First-principles data

Crystal; Symmetry; System; measured; Functional; Volume per atom [Å³ per atom]
Ca2MnO3; P-3m1; -; -; PBEsol0; 12.4
GdIr; P6₃/mmc; -; -; PET-OMat-S (machine-learned potential); 23.4
InAl₃SbAs₃; P3m1; -; -; optB88-vdW; 26.7
SnSi₇; P3m1; -; -; DFT-LDA; 21.3
CaLaPdAu; F4̄3m; -; -; DFT (PBEsol); 23.4
Ni₂CuAl₃; P3̄m1; -; -; HSE06 hybrid DFT; 12.2
scheelite scandium vanadate; -; -; ScVO4 (I41/amd): volume = 11.72 Å³/atom (diffraction); HSE06 hybrid DFT; 10.4
Ba₃Sr₃P₃ICl₂; Cm; -; -; HSE12; 34.6
Ti₃NbN₄; Pm3̄m; -; -; GAM; 10.0
V₄B₂SnGe; P6̄m2; -; -; HSEsol; 12.5
Cu₃VS₃Se; R3m; ε_[112̄0] = +1.5%, uniaxial; -; DFT (PBEsol); 19.4
LaCuO₂; P6₃/mmc; -; LaCuO2 (R-3m): volume = 18.10 Å³/atom (diffraction); SevenNet-0 (machine-learned potential); 18.3
Zn₆Te₅S; Cm; +2% biaxial strain parallel to (001); -; PET-MAD-S 1.6+D3(BJ) (machine-learned potential); 27.0
BaFe₂PAs; I4mm; -; -; PET-OMat-S (machine-learned potential); 19.2
LuInB₂O₆; R3̄; -; -; DFT (PBEsol); 10.9
WMoPt2; Pmm2; -; -; EAM (force field); 16.4
CaAg₂InS₄; I4̄2m; -; -; BEEF-vdW; 23.1
GaAlP2; P-4m2; -1.6% biaxial strain in the (110) plane; -; PET-OMat-S (machine-learned potential); 20.5
Cu4ZnAl; C2/m; -; -; BEEF-vdW; 13.0
GaAlN₂; R3m; under 6 GPa; -; HSE06 hybrid DFT; 10.6
Sn4CdSeTe4; R3m; -; -; r2SCAN+rVV10; 29.8
Zr₂SiGeO₈; I4̄m2; +2% biaxial strain parallel to (110); -; SevenNet-l3i5 (machine-learned potential); 11.9
K2AcSbTe4; P2/m; -; -; r2SCAN+SOC; 39.0
FeB-type hafnium monosilicide; -; under 7.5 GPa; HfSi (Pnma) at ambient pressure: volume = 16.97 Å³/atom (diffraction); r2SCAN-L; 16.2